Calculations on Al2Ga2AsSb3 (space group P-4m2, tetragonal) with HSE yield a theoretical widest gap near the Fermi level of 1.138 eV and a theoretical gap between filled and empty levels of 1.138 eV.
Calculations on a 2D slab of TeO3 (tellurium trioxide) (space group C2/m, monoclinic) (3L) with r2SCAN+D3(BJ) yield a hole mass (harmonic mean over directions) of 5.491 m_e.
Calculations on the CuAg8 (001) surface (space group P-1, triclinic) (18.3 Å thick film) with vdW-DF3-opt1 yield a theoretical band gap of 0.0 eV.
With r2SCAN+rVV10, we obtain for Sn2Ga19P15Sb6 (space group Cm, monoclinic) (dopant pair: middle) a theoretical gap between filled and empty levels of 0.093 eV.
Calculations on Al5Ga2P4As3 (space group R3m, rhombohedral) with DD-r2SCANH yield a theoretical widest gap near the Fermi level of 2.055 eV and a theoretical gap between filled and empty levels of 2.055 eV.
With DFT-LDA, we obtain for substitutional Ga on the Ir site in Al3Ir (space group P6_3/mmc, hexagonal) (5.56% Ga-doped) a density of states within about 0.4 eV of the Fermi level of 0.234 states/eV per atom.
Calculations on a neutral Sc vacancy in ScV3B8 (space group P6/mmm) (48-atom cell) with optB86b-vdW yield a density of states within about 0.4 eV of the Fermi level of 0.319 states/eV per atom.
With HSEsol, we obtain for a 2D slab of HfS2 (hafnium disulfide) (space group R-3m, rhombohedral) (3L) an ionization potential of 7.0 eV.
Calculations on SnMgC2O6 (space group R-3, rhombohedral) with HSE yield a lattice constant a of 4.895 Å and a lattice constant c of 16.68 Å.
With GGA-PBEsol, we obtain for substitutional Ni on the Cu site in CuPt6Hf (space group P4/mmm, tetragonal) (substitution level 1/4) (remark: doubtful) a net spin moment of the cell of 0.964 μB.
Calculations on substitutional As on the Si site in γ-pentaniobium trisilicide (substitution level 1/12) with r²SCAN yield a density of states within about 0.4 eV of the Fermi level of 0.579 states/eV per atom.
With LAK, we obtain for MoTe2 (molybdenum ditelluride) (space group P-6m2, hexagonal) a theoretical smallest direct gap of 1.157 eV. Measurements on MoTe2 (P63/mmc) find a smallest direct gap of 1.03 eV (room-temperature photoluminescence).
Calculations on In substituting for Nb in GdNbO4 (space group C2/c) (1 in 4) with r2SCANh yield a theoretical widest gap near the Fermi level of 3.304 eV, a net spin moment of the cell of 26 μB and a largest spin moment on one atom of 6.951 μB. When GdNbO4 (C2/c) is measured, the optical gap is 4.93 eV (from a fit that allows for excitons, at an unstated temperature, by diffuse reflectance, on a powder).
With vdW-DF-cx, we obtain for Nb substituting for Sn in CdSnO3 (space group Pnma) (1 in 8) a theoretical widest gap near the Fermi level of 1.094 eV and a theoretical gap between filled and empty levels of 0.000 eV. Experiment gives undoped CdSnO3 (Pnma) an optical gap of 3.0 eV (at an unstated temperature).
Calculations on In5N2As3 (space group Imm2, orthorhombic) with GGA-PBEsol (remark: doubtful: it relaxed to a cell whose proportions differ from the given one's by over 8%) yield a density of states within about 0.4 eV of the Fermi level of 0.067 states/eV per atom.
Calculations on the Ni2YGe (10-10) surface (space group P6_3/mmc, hexagonal) (3.5 Å thick film) with HSE (remark: doubtful: it includes the strain energy of another functional's geometry) yield a surface energy of 1.9 J/m².
Calculations on the Al3Ag2 (0001) surface (space group R-3m, rhombohedral) (10.8 Å thick film) with r2SCAN+D4 yield a work function of 4.4 eV.
Calculations on Ba5SnGe2 (space group Fmmm) with r²SCAN yield a density of states within about 0.4 eV of the Fermi level of 0.415 states/eV per atom.
With PET-OMat-S (machine-learned potential), we obtain for a neutral missing Pd atom (10-fold site) in Al2Pd4YLa (space group P-6m2, hexagonal) (vs. pure elements, 32 atoms/cell) a defect formation energy of 1.9 eV.
With OFR2, we obtain for Pd5Se (space group C2/m) a density of states within about 0.2 eV of the Fermi level of 0.775 states/eV per atom.
Calculations on substitutional Sb on the Sn site (next to 4 Ge) in Sn2Si4CGe5 (space group R3, rhombohedral) (12.5% Sb-doped) with HSEsol yield a density of states within about 0.4 eV of the Fermi level of 0.154 states/eV per atom.
With r2SCAN+rVV10, we obtain for NiNb2Ge2 (space group C2/m, monoclinic) a density of states within about 0.2 eV of the Fermi level of 0.264 states/eV per atom.
With DFT-LDA, we obtain for the AlAg2Te3 (010) surface (space group Cc, monoclinic) (6.6 Å thick film) (remark: doubtful: it includes the strain energy of another functional's geometry) a surface energy of 0.5 J/m².
Calculations on substitutional Ga on the Mg site in TiMg6O8 (space group Fm-3m, cubic) (4.17% Ga-doped) with LDA+SOC yield a net spin moment of the cell of 0.996 μB, a largest spin moment on one atom of 0.291 μB and a largest orbital moment on one atom, in size of 0.016 μB.
With GGA-PBEsol, we obtain for substitutional Pt on the Ir site in GaIr3La2 (space group R-3m, rhombohedral) (substitution level 1/12) a density of states within about 0.4 eV of the Fermi level of 0.558 states/eV per atom.
With r²SCAN, we obtain for the CdBeSe2 (010) surface (space group Pmc2_1, orthorhombic) (20.9 Å thick film) an electron affinity of 3.5 eV.
With HSE, we obtain for the ordered Ba0.5Sr0.5 (311) surface (space group Fd-3m, cubic) (11.5 Å thick film) a work function of 2.4 eV.
With r2SCAN+D3(BJ)-ATM, we obtain for the PdLa2O2 (100) surface (space group I4/mmm, tetragonal) (3.9 Å thick film) a surface energy of 0.9 J/m².
Calculations on a neutral Cd-on-Pb antisite in PbCdSn2Te4 (space group P2/m) (32-atom cell, from the pure elements) with r2SCAN+rVV10+SOC (remark: doubtful: it includes the strain energy of another functional's geometry) yield a defect formation energy of 0.1 eV.
Calculations on the CrTiHf2N4 (100) surface (space group I-4m2, tetragonal) (6.6 Å thick film) with HSE yield a work function of 2.4 eV.
Calculations on Ag substituting for Nb in LiNbO2 (space group P63/mmc) (1 in 8) with GGA-PBEsol (remark: doubtful: the moment doesn't fit the electron count, so bands are partly filled on this k-mesh) yield a net spin moment of the cell of 0.831 μB and a largest spin moment on one atom of 0.112 μB.
Calculations on a neutral missing Y atom (site 2 of 2) in AgPd12Y3 (space group P4/mmm, tetragonal) (periodic cell with 32 atoms) with r²SCAN yield a density of states within about 0.4 eV of the Fermi level of 0.727 states/eV per atom.